Calculated properties

Within r2SCAN, K₃O(OH) (R3c) is found to have a cell volume per atom of 17.8 Å3/atom. Within r²SCAN+rVV10, Sr₂Ni₅O₁₂ (C2/m) is found to have a cell volume per atom of 11.9 Å3/atom. Within r2SCAN, KInI4 (I41/amd) is found to have a cell volume per atom of 52.8 Å3/atom. EuAs₂O₄ (C2/m) was studied in r2SCAN, where its cell volume per atom equals 18.7 Å3/atom. Within r²SCAN+rVV10, RbKBr (P3m1) is found to have a cell volume per atom of 52.4 Å3/atom. Zr₆AgAu (Pm-3) was studied in r2SCAN, where its cell volume per atom equals 21.1 Å3/atom. Mg₂Be₃F₁₀ (Pmm2) was studied in PBE, where its cell volume per atom equals 24.1 Å3/atom. Within HSEsol, vacancy-ordered double perovskite cesium titanium iodide is found to have a cell volume per atom of 41.2 Å3/atom. silver chromium diselenide (Fd-3m) was studied in PBE, where its cell volume per atom equals 20.0 Å3/atom. In experiments on AgCrSe2 (R3m), the volume is 20.74 Å³/atom (300 K, diffraction). Sr2TiSnO6 (P21/c) was studied in r2SCAN, where its cell volume per atom equals 12.6 Å3/atom. Within r²SCAN+U, Cs₂AgFeF₆ (P4/mmm) is found to have a cell volume per atom of 17.9 Å3/atom. Within r2SCAN, RbRhHg₄ (P4/mmm) is found to have a cell volume per atom of 29.9 Å3/atom. Cs₂Rb₂BiH (Cmc2₁) was studied in r²SCAN+rVV10, where its cell volume per atom equals 42.7 Å3/atom. TlCaF₃ (R3c) was studied in HSE06, where its cell volume per atom equals 18.0 Å3/atom. AlRuO₄ (P2₁/c) was studied in r²SCAN+rVV10, where its cell volume per atom equals 9.7 Å3/atom. Within r2SCAN, NbMnBe (Imma) is found to have a cell volume per atom of 13.0 Å3/atom. RbWTe₃ (P6₃/mmc) was studied in r2SCAN, where its cell volume per atom equals 34.3 Å3/atom. Within r2SCAN, Rb₃Ac₂Ta₃O₁₂ (R3) is found to have a cell volume per atom of 15.3 Å3/atom. Within r²SCAN+rVV10, Na₃Ni₅O₁₀Br₂ (Cm) is found to have a cell volume per atom of 13.8 Å3/atom. Within r2SCAN, Li₄LaNi₂N₃ (R-3m) is found to have a cell volume per atom of 12.3 Å3/atom. LiPbIrF₆ (I-4) was studied in r2SCAN, where its cell volume per atom equals 13.7 Å3/atom. Within r2SCAN, Ba₂CePdO₆ (Fm-3m) is found to have a cell volume per atom of 14.8 Å3/atom. Within r2SCAN, Li8CrO6 (P63cm) is found to have a cell volume per atom of 9.2 Å3/atom. Within r²SCANh, LuInTeO₆ (P321) is found to have a cell volume per atom of 12.7 Å3/atom. Within r2SCAN, spinel zinc indium sulfide is found to have a cell volume per atom of 21.5 Å3/atom. Measurements on ZnIn2S4 (Fd-3m) find a volume of 21.21 Å³/atom (diffraction). Si3As2P (P2/m) was studied in r2SCAN, where its cell volume per atom equals 27.6 Å3/atom. GdPtCu₂Zn₂ (Cm) was studied in r²SCAN+rVV10, where its cell volume per atom equals 15.6 Å3/atom. FeTiN2 (R-3m) was studied in r²SCAN+rVV10, where its cell volume per atom equals 9.5 Å3/atom. Within PBE, rubidium hexafluoroniobate (Fm-3m) is found to have a cell volume per atom of 27.3 Å3/atom. ZrMn₂FePt₄ (P4/mmm) was studied in r2SCAN, where its cell volume per atom equals 15.3 Å3/atom. Within r²SCAN+rVV10, Y8Ge3I8 (P-1) is found to have a cell volume per atom of 33.2 Å3/atom. Within r2SCAN, K₆(CO₃)₂(O₂) (C2) (nonmagnetic calculation) is found to have a cell volume per atom of 17.3 Å3/atom.